Calculated properties

Sc3InAl2N6 (P3m1) by DFT (PBEsol) -> bulk modulus B0 218 GPa
rhombohedral perovskite lanthanum gallium oxide, under biaxial strain of -1.5% in the (0001) plane by PET-OMAD-S (machine-learned potential) -> lowest zone-center optical phonon frequency (negative if imaginary) 103.0 cm-1
ZnO (P42/mnm) by revPBE -> atomic volume 13.1 Å³/atom; vs experiment: ZnO (P63mc): volume = 11.90 Å³/atom (293 K, diffraction)
VNbN2 (P-6, No. 174), ε_biax = +3% in the (0001) plane, all other strains zero by DFT (r2SCAN) -> electronic DOS in a window of about ±0.4 eV centered on the Fermi energy 0.171 states/eV per atom, ΔE vs. the undeformed cell 41.14 meV/atom, direction-averaged in-plane stress σip (positive for tension) 21.30 GPa
ZrSn3S8 (R-3m), -1.5% biaxial strain in the (0001) plane by GLLB-SC -> calculated bandgap 1.50 eV
InGa4N5 (R3m), +4.5% shear strain between [11-20] and [1-100] by GFN1-xTB (tight binding) -> ΔE vs. the undeformed cell 4.409 meV/atom, shearing stress 2.301 GPa
BiNbLi2O6 (R3, No. 146) by SevenNet-0 (machine-learned potential) -> bulk modulus B0 64 GPa
Zr2W2C3 (R3m), +1% biaxial strain in the (0001) plane by DFT (PBEsol) -> electronic DOS in a window of about ±0.2 eV centered on the Fermi energy 0.463 states/eV per atom, ΔE vs. the undeformed cell 3.471 meV/atom, direction-averaged in-plane stress σip (positive for tension) 4.313 GPa